Simulation summary

| Formula | Space group | System | Method | Remark | Result | lab value |
|---|---|---|---|---|---|---|
| tetragonal WRu4Al3 | I4/mmm | -0.75% uniaxial strain along [100] | DFT-HSE06 | without LO-TO splitting | highest optical phonon frequency at Γ 384 cm^-1 | - |
| rhombohedral Na3VS3Se | R3m | on the lattice of Ag3VS3Se | DFT-HSE06 | - | mean nearest-neighbour (NN) spacing 2.292 Å; average distance from the Na site to its 4 nearest neighbors 2.529 Å | - |
| TiSn3O8 | C222 | - | AM05 | - | cell volume per atom 13.7 Å^3/atom | - |
| γ-Ge3N4 | - | - | r2SCAN+D3(BJ) | - | static k value 14.5 | Ge3N4 (amorphous): static permittivity 8 (film, vapor deposited, average over growth temperatures) |
| tetragonal HfZrSn | I4mm | - | DFT-PBEsol | - | bulk modulus K 117 GPa | - |
| cubic PbSe2 | Pa-3 | +2.4% biaxial strain in the (111) plane, other dimensions held | DFT-PBEsol | without LO-TO splitting | highest optical phonon frequency at Γ 261 cm^-1 | - |
| tetragonal GeSi5 | I-4m2 | -3% uniaxial strain along [110], other dimensions held | DFT-HSE06 | - | calculated direct gap Eg,dir 1.119 eV | - |
| AgN2Te | P-1 | - | optB88-vdW | - | directionally averaged hole effective mass (harmonic mean) 0.603 m0; polycrystalline shear modulus in the Voigt-Reuss-Hill approximation 3.64 GPa; VRH-averaged elastic modulus E 9.47 GPa; highest Gamma-point phonon wavenumber of the calculated cell 2316 cm^-1; Poisson's ratio (Hill) 0.302 | - |
| hexagonal Ge5C | P-6m2 | - | r2SCAN+SOC | - | density of states N(E) averaged over approximately EF ± 0.4 eV 0.116 states/eV per atom | - |
| trigonal Ti2C | P-3m1 | - | r2SCAN+SOC | - | density of states N(E) averaged over approximately EF ± 0.4 eV 0.782 states/eV per atom | - |
| orthorhombic Pt4AgTiCu4 | Pmmm | -1.5% biaxial strain in the (100) plane | DFT-PBEsol | - | density of states N(E) averaged over approximately EF ± 0.2 eV 0.499 states/eV per atom; strain energy per atom 5.484 meV per atom; average of the two in-plane principal stresses (tension taken as positive) -4.219 GPa | - |
| tetragonal NbPtCu2 | P4/mmm | - | DFT-r2SCAN | - | density 11.95 g/cc; mean nearest-neighbour (NN) spacing 2.658 Å; cell parameter a 3.760 Å; lattice parameter c 4.079 Å; average distance from the Nb site to its 12 nearest neighbors 2.735 Å | - |
| orthorhombic WRuAl2 | Ama2 | on the lattice of WRuIr2 | DFT-PBEsol | doubtful | density of states N(E) averaged over approximately EF ± 0.2 eV 0.581 states/eV per atom | - |
| orthorhombic HgBe2ZnS2Se2 | Cmm2 | - | DFT-PBEsol | - | formation energy from the elements -0.64 eV/atom | - |
| tetragonal Sr2ZnSe2F2 | P-4m2 | - | DFT-r2SCAN | - | formation energy from the elements -2.72 eV/atom | - |
| hexagonal RbAlPH | P63mc | - | DD-RSH-CAM | - | calculated Eg 3.39 eV | - |
| rhombohedral Au3C | R-3m | - | DFT-r2SCAN | - | formation energy from the elements 0.84 eV/atom | - |
| Pt | - | +2% uniaxial strain along [111] | SCAN+rVV10 | - | cell volume per atom 14.8 Å^3/atom | unstrained Pt (Fm-3m): volume 15.09 Å³/atom (diffraction) |
| rhombohedral Sr2PtZn | R3m | - | DFT-HSE06 | - | formation energy from the elements -0.63 eV/atom | - |
| orthorhombic SrLaIr | Cmcm | - | DFT (LDA) | - | cell volume per atom 30.7 Å^3/atom | - |
| TaRu2Al3 | P4mm | - | DFT-PBEsol | - | bulk modulus K 193 GPa | - |
| AlPS3Se | P1 | +0.8% biaxial strain in the (001) plane | DFT-HSE06 | - | calculated direct gap Eg,dir 3.226 eV | - |
| YGa4AlN6 | P3m1 | - | DFT-HSE06 | - | calculated Eg 3.04 eV | - |
| Ag2Ni5 | I4/mmm | - | DFT-HSE06 | doubtful: the cell isn't fully relaxed | density of states N(E) averaged over approximately EF ± 0.2 eV 0.447 states/eV per atom; spin polarization near the Fermi level -52.01 %; largest local spin magnetic moment μ_spin 0.949 Bohr magnetons | - |
| tetragonal TiWCu | P4/nmm | +3.6% biaxial strain in the (110) plane, other dimensions held | DFT-PBEsol | - | calculated Eg 0.00 eV | - |
| trigonal MgZn3Se2Te2 | P3m1 | at 8 GPa | DFT-HSE06 | - | cell volume per atom 23.9 Å^3/atom | - |
| monoclinic Cd2Sn3O8 | C2/m | at 6 GPa | vdW-DF2 | - | cell volume per atom 14.4 Å^3/atom | - |
| rhombohedral Sc2C3N6 | R-3c | - | DFT (LDA) | - | calculated direct gap Eg,dir 3.249 eV | - |
| orthorhombic Ti4PtCu | Cmmm | - | BEEF-vdW | - | cell volume per atom 15.9 Å^3/atom | - |
| orthorhombic Mg3Hf2TiIr3Al3 | Imm2 | - | WC | doubtful: it includes the strain energy of another functional's geometry | formation energy from the elements -0.63 eV/atom | - |
| rhombohedral Mo3WSe12 | R-3 | - | DFT-HSE06 | - | calculated Eg 0.00 eV | - |
| orthorhombic MoNb2TaC4 | Pmm2 | - | PET-OMat-S (machine-learned potential) | - | bulk modulus K 295 GPa | - |